First-principles data

PbSi7C4Ge4 (space group P3m1)
functional: DFT (LDA)
D(E) averaged from about 0.4 eV below to about 0.4 eV above EF: 0.257 states/eV per atom

Zr5CuPb3 (space group P63/mcm), -1% biaxial strain in the (10-10) plane
functional: PET-MAD-S 1.6 (machine-learned potential)
mean atomic volume: 22 Å³/atom

low quartz (silicon dioxide)
functional: DFT (LDA)
mean atomic volume: 12 Å³/atom
experimental value: volume 12.57 Å³/atom (diffraction)

gallium monosulfide (space group #194), NiAs-type input structure
functional: optB88-vdW
D(E) averaged from about 0.2 eV below to about 0.2 eV above EF: 0.324 states/eV per atom
average electron speed at the Fermi level: 6.867 10⁵ m/s
ΔE (vs. P-6m2 phase): 231.2 meV atom⁻¹

PtVS4 (space group #164)
functional: rev-vdW-DF2
ΔHf: -0.7 eV/atom

VNbN2 (space group #25), -0.5% [100] uniaxial strain
functional: DFT (PBE)
D(E) averaged from about 0.4 eV below to about 0.4 eV above EF: 0.184 states/eV per atom

Pb3GeSe4 (space group #123)
functional: PET-OMAD-S (machine-learned potential)
ΔHf: -0.4 eV/atom

NiPtFe6 (space group #123)
functional: DFT (PBE)
mean atomic volume: 12 Å³/atom

Sn2AsI (space group #26), -0.8% [001] uniaxial strain
functional: rev-vdW-DF2
D(E) averaged from about 0.2 eV below to about 0.2 eV above EF: 0.205 states/eV per atom
E_strained − E_unstrained: 0.191 meV atom⁻¹
uniaxial stress σ (positive in tension): -0.230 GPa

Hf4Zn3SnO12 (space group #204), +2.4% strain along the [110] axis, no transverse cell relaxation
functional: DFT (PBEsol)
average nearest-neighbor distance ⟨dNN⟩: 2.093 Å
smallest first-neighbour distance of oxygen: 2.020 Å
largest O–ligand distance in the first coordination shell: 2.098 Å

molybdenum(IV) telluride, 2D slab, both in-plane lattice constants changed by +2%
functional: DFT (LDA)
E_strained − E_unstrained: 8.977 meV atom⁻¹
avg. in-plane σ2D (tension > 0): 2.168 N/m

ZrHf3O8 (space group #38), shear strain of +3.6% between the [010] and [100] directions
functional: DFT (PBE)
average nearest-neighbor distance ⟨dNN⟩: 2.073 Å
smallest first-neighbour distance of oxygen: 2.070 Å
largest O–ligand distance in the first coordination shell: 2.081 Å

LaYRh6Al4 (space group P6/mmm)
functional: PET-OMat-S (machine-learned potential)
ΔHf: -0.9 eV/atom

Ca2InTaO6 (space group I4/m)
functional: MACE-MPA-0 (machine-learned potential)
mean atomic volume: 13 Å³/atom

MoZrC2 (space group #166), -2.4% [0001] uniaxial strain
functional: DFT (LDA)
mean atomic volume: 11 Å³/atom

titanium orthosilicate (space group #216), with the lattice vectors of SnSiO4
functional: DFT (PBEsol)
remark: doubtful
directionally averaged hole effective mass (harmonic mean): 1.701 mₑ